Formula & Symmetry & Case & Theory & Remark & Result & lab value \\
\hline
KNpN2 & C2/m & at 300 K & r2SCAN meta-GGA & - & lattice thermal conductivity within one 100 nm grain (a) 10 W/(m K); lattice thermal conductivity within one 100 nm grain (b) 6.8 W/(m K); lattice thermal conductivity within one 100 nm grain (c) 2.8 W/(m K) & - \\
strontium europium rhodium oxide (Sr$_3$EuRhO$_6$) & R-3c & - & r2SCAN meta-GGA & - & rms displacement along one axis at 298 K (Sr) 0.076 Å; rms displacement along one axis at 298 K (Eu) 0.066 Å; rms displacement along one axis at 298 K (Rh) 0.056 Å; rms displacement along one axis at 298 K (O) 0.083 Å & - \\
silver cadmium indium sulfide (AgCd$_2$InS$_4$) & Cm & - & r²SCAN and r²SCAN+rVV10 & - & static permittivity 10 & - \\
Ca2Mg5Si8O22F2 & C2/m & electrons & r²SCAN with spin–orbit coupling & - & Seebeck coefficient at 900 K (doping 1e+18 per cm³) -542 μV/K; Seebeck coefficient at 900 K (doping 1e+19 per cm³) -346 μV/K; Seebeck coefficient at 900 K (doping 1e+20 per cm³) -163 μV/K & - \\
BTe & R-3m & - & r²SCAN+rVV10 & - & rms displacement along one axis at 298 K (B) 0.089 Å; rms displacement along one axis at 298 K (Te) 0.081 Å & - \\
rubidium neodymium tungsten oxide (RbNdW$_2$O$_8$) & C2/c & - & r2SCAN meta-GGA & - & mean phonon frequency (Rb) 91 cm-1; mean phonon frequency (Nd) 142 cm-1; mean phonon frequency (W) 201 cm-1; mean phonon frequency (O) 460 cm-1 & - \\
GaInO$_3$ II & - & - & r2SCAN meta-GGA & - & mean phonon frequency (In) 172 cm-1; mean phonon frequency (Ga) 244 cm-1; mean phonon frequency (O) 457 cm-1 & - \\
silver copper platinum oxide (AgCuPtO$_4$) & C2/m & temperature: 600 K & r2SCAN meta-GGA & - & cubic forces at classical thermal displacements percent of harmonic 22; four phonon percent of heat carrying phonons scattering 11; tunnelling percent of conductivity 14 & - \\
Mg30NiVO32 & P4/mmm & at 300 K & r²SCAN+U & - & cubic forces at classical thermal displacements percent of harmonic 12; four phonon percent of heat carrying phonons scattering 3 & - \\
Gd$_3$BO$_3$S$_3$ & P-1 & - & r2SCAN meta-GGA & - & volume 17 Å³/atom & volume = 16.86 Å³/atom (293 K, diffraction) \\
cesium lanthanum iodide (Cs$_3$LaI$_6$) & P4$_2$/m & - & r²SCAN and r²SCAN+rVV10 & - & electronic permittivity 3.40; ionic permittivity 4.64; refractive index 1.84; birefringence 0.009; reflectance below the gap 0.088; electronic polarisability 51.0 Å³ per formula unit & - \\
strontium palladium fluoride (SrPd$_4$F$_{12}$) & Im-3 & - & r2SCAN meta-GGA & - & volume 15 Å³/atom & - \\
magnesium cadmium oxide (MgCd$_3$O$_4$) & P-43m & - & r2SCAN meta-GGA & signs depend on the cell's orientation & second-harmonic coefficient (d14) -31.6 pm/V & - \\
lanthanum cobalt chromium oxide (La$_2$CoCrO$_6$) & P2$_1$/c & temperature: 600 K & r²SCAN+U & - & frequency below which heat is carried in 100 nm grains (50%) 72 cm-1; frequency below which heat is carried in 100 nm grains (90%) 319 cm-1 & - \\
AlAsO$_3$ & R-3 & - & r²SCAN+rVV10 & - & mean phonon frequency (Al) 436 cm-1; mean phonon frequency (As) 250 cm-1; mean phonon frequency (O) 501 cm-1 & - \\
PtSiS & Pca2$_1$ & - & r2SCAN meta-GGA & - & powder d 3.04 pm/V; largest d with pump and harmonic polarised alike 7.03 pm/V; Miller ratio 0.002 pm/V & - \\